DFT-r2SCAN run on monoclinic BaBiO3 (C2/m) finished: mean atomic volume = 16.6 A^3/atom; vs expt.: volume 16.35 Å³/atom (diffraction)
DFT-r2SCAN run on ZnInGaO4 (R3m) finished: total (electronic + ionic) dielectric constant = 10.7
r2SCAN+U run on Mg2VO3 (Immm) finished: computed minimum direct band gap = 2.61 eV
DFT-r2SCAN run on dolomite CaMg(CO3)2 (R-3) finished: computed electronic band gap = 5.83 eV
DFT-r2SCAN run on SrTeO3 (P21/c), (100) surface finished: E_surf = 0.20 J m-2
r2SCAN+rVV10 run on IrSb (P63/mmc) finished: net spin moment = 0.00 μB per atom
perturbation theory (r2SCAN) run on Na6WP4 (P63mc) finished: high-frequency dielectric constant ε_∞ used in the AMSET calculation = 5.7
r2SCAN+rVV10 run on Bi2OS2 (C2/m) finished: BTE-calculated LTC along the a axis at 300 K using r2SCAN = 1.09 W/(m·K), κ_ph(300 K) parallel to b from the Peierls–Boltzmann equation at the r²SCAN level = 4.55 W/(m·K), lattice thermal conductivity along [001] at 300 K obtained by solving the BTE with r2SCAN force constants = 1.43 W/(m·K), phonon mean free path at 50% cumulative lattice thermal conductivity at 300 K (BTE, r2SCAN) = 12.4 nm, r2SCAN-BTE orientationally averaged lattice thermal conductivity at 300 K in the isotopically pure limit = 2.34 W/(m·K), r2SCAN BTE 4ph share of heat-carrying phonon scattering at T = 300 K = 11.0 %
DFT-r2SCAN run on Ta5Mn3 (P-4m2), (211) surface finished: E_surf = 2.46 J m-2
r2SCAN+rVV10 run on Na2Sn4O9 (P-3c1) finished: net spin moment = 0.00 μB per atom
r2SCAN+U run on Pr2NiTiO6 (P21/c), (111) surface finished: E_surf = 1.31 J m-2
DFT-HSE06 run on wolframite-type NiMoO4 finished: HSE06 BTE mean free path Λ_50 at 50% thermal conductivity accumulation at 300 K = 16.6 nm, HSE06-BTE ratio of four-phonon to total scattering for heat-conducting modes at T = 300 K = 5.0 %